Simulation summary

Crystal, Space group, System, Functional, Result, experiment
CdO6Se2Sr, P21/c, -, r²SCAN, average net Bader charge per Sr atom 1.70 e; average net Bader charge per Cd atom 1.36 e; average net Bader charge per Se atom 2.05 e; average net Bader charge per O atom -1.19 e, -
Sn3Sr3Zn, C2/m, -, r²SCAN, V/N 31.2 A^3/atom, -
Al5Ba5Sn, P-6m2, Mössbauer hyperfine parameters of 119Sn, r²SCAN, tin isomer shift referenced to SnO2 or CaSnO3 1.97 mm/s; quadrupolar splitting for Sn -0.25 mm/s; EFG tensor eigenvalue Vzz for Sn 2.96 ×10²¹ V/m²; asymmetry parameter of the electric field gradient at Sn 0.00, -
Ba2CoWO6, Fm-3m, -, HSE06, largest absolute integrated magnetization in any Co atomic sphere 2.66 Bohr magnetons, "ordered moment = 2 μB (cubic double perovskite, rock-salt ordered, powder, for Co, 2 K, neutron diffraction)"
Cl8MnNaPb2, P2/m, -, r2SCAN+U+rVV10, Pb 6s contribution to N(EF) in states per eV per Pb atom 0.14; Pb 6p contribution to N(EF) in states per eV per Pb atom 0.019; Mn 3d contribution to N(EF) in states per eV per Mn atom 0.42; Cl 3p contribution to N(EF) in states per eV per Cl atom 0.20, -
MoNiV2, P4/mmm, -, r²SCAN, shear modulus 88.1 GPa; Young's modulus E 232 GPa; negative ratio of transverse to axial strain 0.31; calculated density 8.04 g/cm³; B 207 GPa; universal anisotropy index (5G_V/GR + KV/KR − 6) 0.11, -
GdP2Ru2, I4/mmm, -, r²SCAN, ε′(633 nm) 7.1; imaginary part of the dielectric constant at a wavelength of 633 nm 16, -
Al5La2Pd3, Ibam, -, r²SCAN, calculated energy band gap 0.00 eV, -
RuTa3V2, P4/mmm, -, r²SCAN, volume-specific absorption cross-section σ_abs/V of a small sphere in H₂O (400–700 nm) 12 μm²/μm³; volume-specific absorption cross-section σ_abs/V of a small sphere in H₂O (700–1350 nm) 4.7 μm²/μm³, -
CInY2, R-3m, -, r²SCAN, V/N 22.9 A^3/atom, -
MgCoGa, Pmmm, -, r²SCAN, average net Bader charge per Mg atom 1.47 e; average net Bader charge per Co atom -1.24 e; average net Bader charge per Ga atom -0.23 e, -
LaO5SiTi, C2/c, -, r2SCAN+U, Néel temperature TN 1.2 K; mean-field ordering temperature 2.6 K; ΘCW -2.4 K; magnon bandwidth W 1.4 meV; maximum magnon propagation speed 0.85 km s⁻¹; slowest magnon speed 0.21 km s⁻¹, -
C12H30N8O6Pt, P-1, -, r2SCAN+rVV10 shifted to the HSE06 gap, real part of the refractive index at 589 nm with the electric field 26° off the a axis 1.58; n at 589 nm along the indicatrix axis 47° from the crystallographic c axis 1.76; refractive index n at 40° from [010] (λ = 589 nm) 2.04, -
AsBrNa6O5, F-43m, -, r2SCAN+SOC, r2SCAN band gap with spin-orbit coupling 2.60 eV, -
BaAu2GeS4, I222, -, r2SCAN+rVV10, density-of-states mass of conduction electrons 0.33 m_e; electron effective density of states (Nc) at 300 K 4.8e+18 cm^-3; energy difference between the first and second conduction bands 1.57 eV; effective hole mass 0.51 m_e; DOS effective mass m*_DOS (holes) 0.62 m_e; NV (300 K) 1.2e+19 cm^-3, -
Au2GeBi, Pmmn, -, r²SCAN, ε′(633 nm) -15; imaginary part of the dielectric constant at a wavelength of 633 nm 21, -